Formula	Space group	Method	Remark	Result	measured
Fe3B2	#127	r²SCAN	-	site magnetic moment (max.) 2.68 μ_B; magnetization 1.90 T; magnitude of the spin polarization at the Fermi level 32 %; energy of the lowest non-ferromagnetic order relative to the ferromagnetic state 126 meV per magnetic atom	-
Cr5Si	P-3m1	r²SCAN	-	site magnetic moment (max.) 1.91 μ_B; magnetization 0.33 T; magnitude of the spin polarization at the Fermi level 88 %	-
Rh2MnAl	#225	r²SCAN	-	site magnetic moment (max.) 3.88 μ_B; magnetization 0.00 T; magnitude of the spin polarization at the Fermi level 0.00 %; energy of the lowest non-ferromagnetic order relative to the ferromagnetic state -20 meV per magnetic atom	-
MnAl2	#71	r²SCAN	-	site magnetic moment (max.) 2.64 μ_B; magnetization 0.00 T; magnitude of the spin polarization at the Fermi level 0.00 %; energy of the lowest non-ferromagnetic order relative to the ferromagnetic state -72 meV per magnetic atom	-
Mg4Hg11VS16	#42	r2SCAN+rVV10	the magnetic order is undecided	site magnetic moment (max.) 2.16 μ_B; magnetization 0.00 T; energy of the lowest non-ferromagnetic order relative to the ferromagnetic state -1 meV per magnetic atom	-
Sc2Mo	#67	r²SCAN	-	site magnetic moment (max.) 1.02 μ_B; magnetization 0.00 T; magnitude of the spin polarization at the Fermi level 0.00 %; energy of the lowest non-ferromagnetic order relative to the ferromagnetic state -31 meV per magnetic atom	-
PrMgSn	#62	r²SCAN	4f moments left out	site magnetic moment (max.) 0.26 μ_B; magnetization 0.10 T; magnitude of the spin polarization at the Fermi level 28 %; energy of the lowest non-ferromagnetic order relative to the ferromagnetic state 13 meV per magnetic atom	ordered moment 3.03 μB (polycrystal, for Pr, 2 K, neutron powder diffraction)
Ni16Sn15GeO48	R3	r2SCAN+U	-	site magnetic moment (max.) 1.72 μ_B; magnetization 0.00 T; energy of the lowest non-ferromagnetic order relative to the ferromagnetic state -2 meV per magnetic atom	-